CdZn2S3 [I-4m2], -2% biaxial strain in the (001) plane
functional: PET-OMat-S (machine-learned potential)
strain energy Es: 4.221 meV per atom
average in-plane stress (σxx + σyy)/2 (tensile > 0): -1.554 GPa

Ga3Zr [I4/mmm]
functional: DFT (PBEsol)
remark: without LO-TO splitting
highest optical phonon frequency at Γ: 251 cm^-1

ClHgPSr [Pmm2]
functional: r²SCAN+D3(BJ)-ATM
remark: doubtful
harmonic average of the effective mass of holes over crystal directions: 0.963 mₑ

ordered GaP0.5Sb0.5 [R-3m]
functional: DFT (PBE)
formation energy from the elements: -0.01 eV per atom

S2Se2TaW [P3m1], biaxially strained by +3% in the (0001) plane
functional: SCAN
near-Fermi-level density of states (DOS, window half-width ≈ 0.2 eV): 0.420 states/eV per atom

BaO6Sc2Zr [I-42m]
functional: SevenNet-l3i5 (machine-learned potential)
formation energy from the elements: -3.16 eV per atom

Hf4La2LiNaO12 [P1], cell parameters taken from NaLiLa2Ti4O12
functional: DFT (PBEsol)
⟨dNN⟩: 2.051 Å
mean Hf-site bond distance (CN = 6): 2.015 Å

N3Nb2Ta [Immm], P = 2 GPa
functional: DFT (PBEsol)
computed Eg: 0.00 eV

In2GeHfO7 [Cm]
functional: DFT (PBE)
electron band mass: 0.37 mₑ

O2Si [C2221]
functional: LAK
volume per atom: 14.6 A^3/atom
experimental value: volume = 15.08 Å³/atom (diffraction)

ordered Sb2S1.5Se1.5 [Pmc21], uniaxially strained by +2.4% along [001]
functional: PBE+D3(BJ)
volume per atom: 25.0 A^3/atom

S2W, 2D form
functional: HSE06@PBE
ionisation energy: 5.96 eV

Hg2O7Pt2 [Fd-3m], uniaxially strained by +2% along [001]
functional: DFT (PBE)
crystallographic density Dx: 10.80 g/cc
⟨dNN⟩: 2.063 Å
shortest Pt–neighbor distance in the first coordination shell: 1.987 Å
longest Pt bond length in the first coordination shell: 2.005 Å
mean transverse normal strain: -0.621 %

tetragonal Br6K2Te
functional: DFT (r2SCAN)
crystallographic density Dx: 3.681 g/cc
⟨dNN⟩: 2.880 Å
cell parameter a: 7.449 Å
length of lattice vector c: 11.14 Å
mean Te-site bond distance (CN = 6): 2.718 Å

Y2SSe2 [P-6m2], +2% biaxial strain in the (0001) plane
functional: DFT (PBEsol)
remark: without LO-TO splitting
highest optical phonon frequency at Γ: 343 cm^-1

Nb2O5 [Pmmn], biaxially strained by +2.4% in the (001) plane
functional: SevenNet-l3i5 (machine-learned potential)
strain energy Es: 19.66 meV per atom
average in-plane stress (σxx + σyy)/2 (tensile > 0): 8.765 GPa

Ca2Fe2ZnSn6 [Cmcm]
functional: DFT (PBE)
cell parameter a: 6.338 Å
unit cell dimension b: 26.41 Å
length of lattice vector c: 6.356 Å

N4PbSi2 [Imma]
functional: PBE0
computed smallest valence-to-conduction band gap at the same k-point: 1.982 eV

Ag3CsO2 [P-3m1]
functional: HSE06+D3(BJ)
computed smallest valence-to-conduction band gap at the same k-point: 2.651 eV

Au2In2SbSn [P-4m2]
functional: MACE-MPA-0 (machine-learned potential)
minimum optical phonon frequency ω_min at the Γ point (imaginary modes negative): 37.93 cm^-1

Ge3N4 [I-43d]
functional: HSE06@PBE
computed smallest valence-to-conduction band gap at the same k-point: 3.355 eV

C [Fd-3m]
functional: DFT (r2SCAN)
volume per atom: 5.7 A^3/atom
experimental value: volume = 5.67 Å³/atom (313 K, diffraction)

CaCrMoO6 [P312]
functional: DFT-LDA
near-Fermi-level density of states (DOS, window half-width ≈ 0.2 eV): 0.556 states/eV per atom
spin polarization near the Fermi level: 100 %
maximum local spin moment: 1.736 μB

SiTi3 [P42/n]
functional: DFT (r2SCAN)
volume per atom: 16.2 A^3/atom

Cd2Se3Zn [I-4m2], biaxially strained by +3% in the (001) plane
functional: DFT (PBE)
electron band mass: 0.06 mₑ

FeMn3Ni12 [P4/mmm], biaxially strained by +4.5% in the (001) plane
functional: DFT-LDA
volume per atom: 10.6 A^3/atom

MoSTe [R3m], biaxially strained by +1.2% in the (0001) plane
functional: PBE+D3(BJ)
cell parameter a: 3.367 Å
length of lattice vector c: 18.98 Å
crystallographic density Dx: 6.830 g/cc
⟨dNN⟩: 2.525 Å
shortest S–neighbor distance in the first coordination shell: 2.429 Å
longest S bond length in the first coordination shell: 2.429 Å

N2STi2 [Cmc21]
functional: DFT (PBEsol)
crystallographic density Dx: 2.932 g/cc
⟨dNN⟩: 1.968 Å
cell parameter a: 11.30 Å
unit cell dimension b: 5.900 Å
length of lattice vector c: 5.296 Å
mean S-site bond distance (CN = 2): 2.279 Å

AlAuMg [F-43m], cell parameters taken from LuAuAl
functional: MACE-MPA-0 (machine-learned potential)
minimum optical phonon frequency ω_min at the Γ point (imaginary modes negative): 128.7 cm^-1

Al3C4Zr2 [P63/mmc], biaxially strained by +2% in the (11-20) plane
functional: DFT (PBE)
volume per atom: 12.5 A^3/atom

Bi2O3 [P-4b2]
functional: PBE+D3(BJ)
computed smallest valence-to-conduction band gap at the same k-point: 0.542 eV
experimental value: Bi2O3 (β, tetragonal, P-421c): band gap = 2.58 eV

Au2CuSn [P4mm]
functional: DFT (PBEsol)
near-Fermi-level density of states (DOS, window half-width ≈ 0.2 eV): 0.279 states/eV per atom